{"compound": "Ti₈C₅", "space_group": "R-3m", "system": "Al substitutional on Ti (3-fold site), 1-in-16 replacement", "method": "HSE06", "substitutional energy [eV]": 1.08}
{"compound": "rubidium hydrosulfide (RbHS)", "space_group": "R3m", "method": "HSE12s", "calculated smallest direct gap [eV]": 4.237}
{"compound": "Mg9La16Y2", "space_group": "C2/m", "system": "close pair", "method": "HSE06", "remark": "doubtful: it includes the strain energy of another functional's geometry", "pair interaction energy (negative = attractive) [eV]": 0.003}
{"compound": "L12 VNi3", "space_group": "Pm-3m", "method": "HSE06", "N(E) within ~0.4 eV of E_F [states/eV per atom]": 0.536, "spin polarisation of the electronic states near the Fermi level [%]": 83.87, "largest atomic spin magnetic moment [μB]": 1.514}
{"compound": "Ta₁₂SbAs₁₇P₆", "space_group": "Cm", "method": "r2SCAN", "a [angstrom]": 9.319, "b-axis length [angstrom]": 10.24, "lattice constant c [angstrom]": 13.42}
{"compound": "Mg2GeO4", "space_group": "Fd-3m", "method": "GAM", "remark": "doubtful: it includes the strain energy of another functional's geometry", "formation enthalpy [eV per atom]": -2.04}
{"compound": "La₂Pt₄ZnGa₃", "space_group": "P-4m2", "system": "neutral Pt vacancy defect (site 3 of 3), 30-atom supercell", "method": "r2SCAN", "average outward movement of the atoms coordinating the defect site [angstrom]": -0.131, "maximum host-atom displacement [angstrom]": 0.259}
{"compound": "Ba2CN2I2", "space_group": "C2/m", "system": "(010) surface, 4.7 Å film", "method": "HISS", "remark": "doubtful: it includes the strain energy of another functional's geometry", "γ_surf [J/m2]": 0.22}
{"compound": "AgAl6", "space_group": "R-3m", "method": "PBEsol", "lowest optical phonon frequency at Γ (imaginary shown as negative) [cm-1]": 55.79}
{"compound": "Cs₂PdH₂", "space_group": "Pnnm", "method": "r2SCAN", "calculated widest band gap in the vicinity of the Fermi level [eV]": 2.075, "calculated HOMO-LUMO energy gap ΔE_HL [eV]": 2.075}
{"compound": "GaPTe₂Se₂", "space_group": "P1", "method": "WC", "remark": "doubtful: it relaxed to a cell whose proportions differ from the given one's by over 8%", "mean atomic volume [A^3/atom]": 28.9}
{"compound": "PdGeSe4", "system": "sheet", "method": "r2SCAN", "electron affinity χ [eV]": 5.23}
{"compound": "NbVSb₄", "space_group": "Cm", "system": "Hf substitutional on Nb, 1-in-6 replacement", "method": "PET-OMAD-S (machine-learned potential)", "substitutional energy [eV]": -0.31}
{"compound": "titanium ditelluride (TiTe₂)", "space_group": "P6₃mc", "system": "neutral H interstitial, supercell of 24 atoms, under tellurium-rich conditions", "method": "MACE-MPA-0 (machine-learned potential)", "remark": "doubtful: it includes the strain energy of another functional's geometry", "defect formation energy [eV]": 0.50}
{"compound": "W5S7Se3", "space_group": "Cm", "method": "HSE06+D3(BJ)", "calculated smallest direct gap [eV]": 2.229, "orientationally averaged effective hole mass (harmonic average) [m_e]": 0.653, "measured": "WS1.4Se0.6 (alloy, P63/mmc): optical gap 1.81 eV (1 layer, micro-photoluminescence peak); WS1.4Se0.6 (hexagonal monolayer, P63/mmc): hole mass 0.5 m_e (monolayer, nano-ARPES)"}
{"compound": "(010)-oriented SrPtZn surface", "space_group": "Pnma", "system": "4.4 Å thick layer", "method": "r2SCAN", "γ_surf [J/m2]": 0.75}
{"compound": "NbAl17", "space_group": "R3m", "method": "r2SCAN", "N(E) within ~0.4 eV of E_F [states/eV per atom]": 0.394}
{"compound": "aluminum diboride (AlB₂)", "system": "(10-11) film, thickness t ≈ 10 Å", "method": "PBEsol", "a [angstrom]": 3.000, "b-axis length [angstrom]": 8.346, "mean nearest-neighbour distance [angstrom]": 1.896, "vertical distance between the top and bottom atoms [angstrom]": 8.422}
{"compound": "YPd₄Al₃", "space_group": "R-3m", "system": "Ga substitutional on Al (7-fold site), 1-in-12 replacement", "method": "PBEsol", "N(E) within ~0.4 eV of E_F [states/eV per atom]": 0.418}
{"compound": "BaLaAl₂O₆", "space_group": "Fm-3m", "system": "Sc substitutional on La, 1-in-4 replacement", "method": "optB86b-vdW", "remark": "doubtful: it includes the strain energy of another functional's geometry", "substitutional energy [eV]": 2.16}
{"compound": "gamma2-Mn₅Al₈", "space_group": "R3m", "method": "SevenNet-l3i5 (machine-learned potential)", "formation enthalpy [eV per atom]": -0.24, "measured": "formation enthalpy -40.8 kcal/mol (298 K)"}
{"compound": "FeRuZn₆", "space_group": "Cmcm", "method": "r2SCAN", "remark": "not the ground state", "N(E) within ~0.4 eV of E_F [states/eV per atom]": 0.289, "spin polarisation of the electronic states near the Fermi level [%]": -23.98, "largest atomic spin magnetic moment [μB]": 2.375, "mixing energy relative to RuZn₃ and FeZn₃ in the I4/mmm structure [meV atom⁻¹]": -27.51}
{"compound": "(110)-oriented KSrRhH₆ surface", "space_group": "F-43m", "system": "8.1 Å thick layer", "method": "PBEsol", "electron affinity χ [eV]": 2.16}
{"compound": "(110)-oriented VIr₂Zn surface", "space_group": "P4/mmm", "system": "9.9 Å thick layer", "method": "OFR2", "vacuum work function [eV]": 4.96}